Computed values

| Compound | Symmetry | Case | measured | Theory | Remark | Result |
|---|---|---|---|---|---|---|
| Ga2Te5 | No. 87 | - | - | r2SCAN+rVV10 | - | modulus of rigidity 21 GPa; Young's modulus 49 GPa |
| Hf2ZrN4 | No. 63 | - | - | derived from r2SCAN and from the RPA on formation and cohesion (on r2SCAN's orbitals) | - | absolute difference between the RPA and DFT formation energies 0.136 eV per atom |
| Ag3Ga(PO4)2 | No. 12 | - | - | r²SCAN | - | ρ 5.86 g/cm³; E_hull (compound itself excluded from the hull) 14 meV per atom; cohesive energy 4.61 eV per atom |
| ScRhTe | No. 216 | (110) facet | - | r2SCAN+rVV10 | - | ionization energy 3.6 eV |
| ordered ZrSb0.5P0.5 | No. 194 | - | - | r²SCAN | - | enthalpy of formation -1.3 eV per atom |
| K2Pb2O3 | I213 | - | - | r2SCAN+rVV10 | - | magnetic moment per atom 0.0 μB per atom |
| Nd3Pt8Ga3 | No. 12 | (20-1) facet | - | r²SCAN | - | work function φ 4.4 eV |
| Ti2Ni | No. 139 | (105) facet, nonmagnetic calculation | - | r²SCAN | - | surface energy per unit area 2.2 J/m² |
| BaCdOSe | No. 186 | - | - | HSE06 | - | computed E_gap 2.6 eV |
| CaAu2Cd5 | No. 71 | (112) facet | - | r²SCAN | - | work function φ 3.8 eV |
| orthorhombic SmCrO3 | - | - | - | r2SCAN+U | 4f moments left out | maximum atomic magnetic moment μ_max 2.38 Bohr magnetons; μ_0M 0.00 T; ferromagnetic stabilization energy relative to the lowest competing magnetic order -37 meV per magnetic atom |
| ordered Ga0.5Al0.5Sb | No. 160 | - | - | r²SCAN | - | enthalpy of formation -0.2 eV per atom |
| Ca4Fe9O17 | No. 5 | - | - | r²SCAN | the magnetic order is undecided | maximum atomic magnetic moment μ_max 3.83 Bohr magnetons; μ_0M 0.47 T; magnitude of the spin polarisation P at the Fermi energy 100 %; ferromagnetic stabilization energy relative to the lowest competing magnetic order -149 meV per magnetic atom |
| Co(NO3)2·2H2O | No. 14 | - | - | r2SCAN+U | - | computed E_gap 3.4 eV |
| Cd2ZnTe2Se | No. 36 | - | - | r2SCAN+rVV10 | - | bulk modulus K 49 GPa |
| Mg6Fe23 | No. 225 | - | - | r2SCAN+DMFT at 600 K with a fixed double counting, paramagnetic | - | PM-state E_gap (DMFT) 0.0 eV; largest instantaneous local magnetic moment along one axis from DMFT 2.25 Bohr magnetons; largest long-lived local moment along one axis in paramagnetic DMFT 1.63 Bohr magnetons |
| HgAs2 | No. 164 | - | - | r²SCAN | - | enthalpy of formation 0.0 eV per atom |
| Na2MgBr4 | Cmmm | - | - | HSE06 | - | computed E_gap 5.4 eV |
| MnGa2Se4 | I-4 | - | ordered moment = 4.8 μB (for Mn, neutron powder diffraction at 4.2 and 3 K) | r²SCAN | - | maximum atomic magnetic moment μ_max 4.30 Bohr magnetons; μ_0M 0.00 T; ferromagnetic stabilization energy relative to the lowest competing magnetic order -8 meV per magnetic atom |
| Fe2NiB | No. 82 | - | - | r²SCAN | - | enthalpy of formation -0.2 eV per atom |
| Ti5S4 | No. 87 | - | - | r²SCAN | - | magnetic moment per atom 0.0 μB per atom |
| Pd9Si2 | No. 62 | (010) facet | - | r²SCAN | - | work function φ 4.6 eV |
| Li2AuBi | No. 216 | - | - | r2SCAN+rVV10 | - | ρ 9.25 g/cm³; E_hull (compound itself excluded from the hull) 24 meV per atom; cohesive energy 2.85 eV per atom; density of states at the Fermi energy 0.10 per eV per atom |
| RbNiAs | No. 129 | - | - | r²SCAN | - | ρ 3.96 g/cm³; E_hull (compound itself excluded from the hull) 40 meV per atom; cohesive energy 3.15 eV per atom; density of states at the Fermi energy 0.75 per eV per atom |